First-principles data

BaRhSi₃ (space group I4mm) by AM05 -> atomic volume 18.9 Å^3/atom
Cs₂PdF₆ (space group P-3m1), under 20 GPa pressure by GGA-PBEsol -> atomic volume 13.3 Å^3/atom [measured: Cs2PdF6 (Fm-3m) at ambient pressure: volume 20.25 Å³/atom (diffraction)]
BaMg₂Cu₂ (space group I4/mmm) by r2SCAN+SOC -> atomic volume 23.6 Å^3/atom
ordered AlP₀.₂₅As₀.₇₅ (space group R3m), under biaxial strain of -1% in the (0001) plane by PET-OMAD-S (machine-learned potential) -> atomic volume 21.9 Å^3/atom
W2N (space group P63/mmc) by r²SCAN -> atomic volume 12.1 Å^3/atom
In3AlP2As2 (space group P3m1), -4.5% uniaxial strain along [1-100] by LDA -> atomic volume 24.4 Å^3/atom
ordered Cd₀.₂Hg₀.₄Zn₀.₄Se (space group R3m) by r²SCAN -> atomic volume 26.6 Å^3/atom
Mg₂PtPd (space group Cmmm) by r²SCAN -> atomic volume 15.5 Å^3/atom
Hf2VMoGa2 (space group P-4m2) by TM -> atomic volume 16.8 Å^3/atom
ordered Ba₀.₅Sr₁.₅Zn (space group P4mm), +1% uniaxial strain parallel to [001] by r²SCAN -> atomic volume 39.1 Å^3/atom
SrIrCoB₂ (space group I-4m2) by GGA-PBEsol -> atomic volume 14.7 Å^3/atom
kesterite Cu2ZnSnSe4 (space group I-4), +1% biaxial strain in the (001) plane by GGA-PBEsol -> atomic volume 22.8 Å^3/atom [measured: unstrained Cu2ZnSnSe4 (I-42m): volume 22.93 Å³/atom (diffraction)]